DFT results

PdSc₈Zn₂ [C2/m] | r2SCAN | log moment slope with log volume 2.10 | hydrostatic bulk modulus 69.9 GPa
NbNiRu [Amm2] | r2SCAN | log moment slope with log volume 13.2 | hydrostatic bulk modulus 243 GPa
lacunar spinel GaNb₄Se₈ | r2SCAN | log moment slope with log volume 9.29 | hydrostatic bulk modulus 73.1 GPa
CuO₃V [Im-3] | r2SCAN | log moment slope with log volume 2.18 | hydrostatic bulk modulus 242 GPa
AuFe₂MnN [P4/mmm] | r2SCAN | log moment slope with log volume 0.45 | hydrostatic bulk modulus 185 GPa
ScZr2Fe3 [P4/mmm] | r2SCAN | log moment slope with log volume 2.10 | hydrostatic bulk modulus 101 GPa
Mg14FeVO16 [P4/mmm] | r2SCAN+U | log moment slope with log volume 0.06 | hydrostatic bulk modulus 169 GPa
Al₂BFe₆ [P-62m] | r2SCAN | log moment slope with log volume 0.67 | hydrostatic bulk modulus 149 GPa
DyMn₂ [Fd-3m] | r2SCAN (remark: 4f moments left out) | log moment slope with log volume 0.68 | hydrostatic bulk modulus 56.1 GPa; vs observed: bulk modulus = 63 GPa (powder, energy-dispersive XRD in diamond anvil cell)
MnFeGe [P-62m] | r2SCAN | log moment slope with log volume 0.65 | hydrostatic bulk modulus 144 GPa
Pt₅V [Cmmm] | r2SCAN | log moment slope with log volume 2.37 | hydrostatic bulk modulus 256 GPa
MoPt2-type Pt₂V [Immm] | r2SCAN | log moment slope with log volume 4.57 | hydrostatic bulk modulus 238 GPa
FeIr₈ [I4/mmm] | r2SCAN | log moment slope with log volume 1.32 | hydrostatic bulk modulus 341 GPa
RhTi₂ [Cmcm] | r2SCAN | log moment slope with log volume 6.14 | hydrostatic bulk modulus 167 GPa
B₄GdOs [Pbam] | r2SCAN | log moment slope with log volume 0.02 | hydrostatic bulk modulus 239 GPa
AsBaFe₂P [I4mm] | r2SCAN | log moment slope with log volume 0.64 | hydrostatic bulk modulus 61.7 GPa
Ba2Rh2GeSi [P4mm] | r2SCAN+rVV10 | log moment slope with log volume -2.05 | hydrostatic bulk modulus 26.4 GPa
CuLaMnP₂ [I-4m2] | r2SCAN | log moment slope with log volume 0.63 | hydrostatic bulk modulus 87.1 GPa
RuO2 [Pbcn] | r2SCAN | log moment slope with log volume 1.55 | hydrostatic bulk modulus 245 GPa; vs observed: RuO2 (rutile, P42/mnm): bulk modulus = 270 GPa (isothermal)
CaCu₇O₁₂ [Im-3] | r2SCAN | log moment slope with log volume 1.40 | hydrostatic bulk modulus 197 GPa
GaMnNiRh [F-43m] | r2SCAN | log moment slope with log volume 0.36 | hydrostatic bulk modulus 182 GPa
In₂Ti₉Zn [P4/mmm] | r2SCAN | log moment slope with log volume 0.72 | hydrostatic bulk modulus 102 GPa
Ba₆In₅ [Immm] | r2SCAN | log moment slope with log volume 2.15 | hydrostatic bulk modulus 19.3 GPa
Bi₅La₈Sb [I-4] | r2SCAN+rVV10 | log moment slope with log volume 4.22 | hydrostatic bulk modulus 51.9 GPa